First-principles data

When rock-salt PbSe [Fm-3m, #225] is calculated with HSEsol, the computed widest gap near the Fermi level is 0.858 eV and the computed gap between filled and empty levels is 0.858 eV. Measurements on it find a band gap of 0.27 eV (powder, diffuse reflectance).
We ran r2SCANh on a neutral missing oxygen atom (next to 1 Ti) in lead zirconium titanium oxide Pb3ZrTi2O9 [Cmm2, #35] (30-atom cell) and found that its computed widest gap near the Fermi level is 1.640 eV and its computed gap between filled and empty levels is 1.490 eV.